Simulation summary

With r²SCAN, we obtain for KLaSn$_2$O$_6$ (space group Pmn2$_1$) an electron DOS mass of 0.39 m_e, a minimum directional electron effective mass of 0.34 m_e, a m*$_e$ along the heaviest axis of 0.43 m_e, an interband spacing to the next-higher band at the electron band edge of 2.68 eV, a hole DOS mass of 5.49 m_e and a lowest hole effective mass in any crystal direction of 2.71 m_e.
Experimentally, HfO2 (phase not stated) has an electronic permittivity of 4 (refractive index squared). Calculations on cotunnite HfO$_2$ with r²SCAN yield an ion-clamped dielectric constant of 5.32, a frequency of the lowest Γ-point optical mode of 83 cm^-1, a maximum zone-center phonon frequency with LO-TO splitting of 706 cm^-1 and an average frequency of the IR-active modes of 210 cm^-1.
Calculations on In$_2$ThO$_4$ (space group P4/mmm) with r²SCAN yield a V/N of 16.9 A^3/atom.
With r2SCAN+D4, we obtain for Cu2CdGeF8 (space group Cmmm) a magnetic moment per atom of 0.00 μ_B/atom.
Calculations on Mg$_2$Ir$_3$Ge (space group Cmmm) with r²SCAN yield a V/N of 14.3 A^3/atom.
With BEEF-vdW, we obtain for Ba3InSb3 (space group C2/m) a V/N of 42.0 A^3/atom.
Calculations on RaSrMg$_2$S$_4$ (space group Cm) with r2SCAN+rVV10 yield a magnetic moment per atom of 0.00 μ_B/atom.
With r2SCAN+rVV10, we obtain for K2HgTiO4 (space group Amm2) a heat of formation of -2.02 eV per atom.
With r²SCAN, we obtain for NaHoTi$_2$O$_6$ (space group Pm) a mass density of 5.77 g/cm^3 and a signed distance to the hull of all other phases (positive above) of 26 meV per atom.
Calculations on NaWO$_3$ (space group Im$\bar{3}$) with r²SCAN yield a ρ(300 K) of 7.7 μΩ cm.
With r²SCAN, we obtain for TiMn$_2$B$_4$ (space group Immm) a mass density of 5.61 g/cm^3, a cohesive energy of 5.84 eV per atom and a DOS(E$_F$) of 0.265 per eV per atom.
Calculations on Pb$_3$InSe$_3$Cl (space group R3m) with r2SCAN+rVV10 yield a heat of formation of -0.72 eV per atom.
Calculations on SrTiN$_2$ (space group P4/nmm) with HSE06 yield a heat of formation of -1.46 eV per atom.
Calculations on Rb$_2$W$_4$O$_{13}$ (space group P2) with r²SCAN yield an ε(0) of 14.8.
Experimentally, MgH2 (P42/mnm) has a volume of 10.27 Å³/atom (diffraction). Calculations on gamma-MgH2 (space group Pbcn) with r²SCAN yield a V/N of 9.9 A^3/atom.
Calculations on ThReAl (space group Imma) with isotropic Eliashberg theory in PBEsol yield a T$_c$ (isotropic Migdal–Eliashberg) of 4.1 K.